{"compound": "Rb2KTaO8", "space_group": "I-42m", "method": "PBEsol", "mean electronic relative permittivity": 2.773, "long-wavelength refractive index (mean over directions)": 1.665, "birefringence (extraordinary less ordinary index)": 0.000}
{"compound": "inverse perovskite BaLiF₃", "method": "PBE", "mean electronic relative permittivity": 2.588, "long-wavelength refractive index (mean over directions)": 1.609, "birefringence (extraordinary less ordinary index)": 0.000, "experimental value": "refractive index = 1.64 (at 193 nm)"}
{"compound": "tetragonal ordered ThSi₀.₅Ge₀.₅O₄", "space_group": "I-4m2", "method": "r2SCAN", "mean electronic relative permittivity": 3.611, "long-wavelength refractive index (mean over directions)": 1.900, "birefringence (extraordinary less ordinary index)": 0.066}
{"compound": "monoclinic SnZnO₃", "space_group": "C2/m", "method": "PBEsol", "remark": "doubtful", "mean electronic relative permittivity": 4.898}
{"compound": "monoclinic ordered Mg₀.₂₅Cd₀.₂₅Zn₀.₅O", "space_group": "Pm", "method": "PBE", "remark": "doubtful", "mean electronic relative permittivity": 5.330}
{"compound": "YLuV2O8", "space_group": "I-4", "method": "PBE", "mean electronic relative permittivity": 5.021, "long-wavelength refractive index (mean over directions)": 2.241, "birefringence (extraordinary less ordinary index)": -0.115}
{"compound": "monoclinic ordered Sc₀.₂₅Ga₀.₅Al₀.₂₅N", "space_group": "P2/m", "method": "PBEsol", "mean electronic relative permittivity": 7.908, "long-wavelength refractive index (mean over directions)": 2.812}
{"compound": "AlBPN", "space_group": "I212121", "method": "PBE", "mean electronic relative permittivity": 10.93, "long-wavelength refractive index (mean over directions)": 3.305}
{"compound": "LaScO3", "space_group": "R-3c", "method": "PBEsol", "mean electronic relative permittivity": 5.120}
{"compound": "rhombohedral MgCa₃LiB₃N₆", "space_group": "R-3m", "method": "PBEsol", "mean electronic relative permittivity": 4.609, "long-wavelength refractive index (mean over directions)": 2.147, "birefringence (extraordinary less ordinary index)": -0.037}
{"compound": "monoclinic ordered BeZn₀.₅Cd₀.₅O₂", "space_group": "Pm", "method": "PBEsol", "mean electronic relative permittivity": 4.409}
{"compound": "tetragonal ordered Zr₀.₅Ti₀.₅O₂", "space_group": "I4₁/a", "method": "PBEsol", "mean electronic relative permittivity": 6.093, "long-wavelength refractive index (mean over directions)": 2.468, "birefringence (extraordinary less ordinary index)": -0.197, "experimental value": "Zr0.5Ti0.5O2 (Pbcn): refractive index = 2.2 (film, at 500 nm)"}
{"compound": "monoclinic NaNCO", "space_group": "Cm", "method": "PBE", "mean electronic relative permittivity": 2.143, "long-wavelength refractive index (mean over directions)": 1.464}
{"compound": "SiGe5N8", "space_group": "I-4", "method": "r²SCAN+D3(BJ)", "mean electronic relative permittivity": 5.155}
{"compound": "orthorhombic ordered Ga₀.₅Al₀.₅N", "space_group": "Pmn2₁", "method": "PBEsol", "mean electronic relative permittivity": 5.129, "long-wavelength refractive index (mean over directions)": 2.265, "experimental value": "Ga0.5Al0.5N (alloy, P63mc): electronic permittivity = 4.4 (film, in the basal plane, infrared ellipsometry)"}
{"compound": "triclinic Ga₄Al₂P₃As₃", "space_group": "P1", "method": "r2SCAN", "mean electronic relative permittivity": 9.363, "long-wavelength refractive index (mean over directions)": 3.060}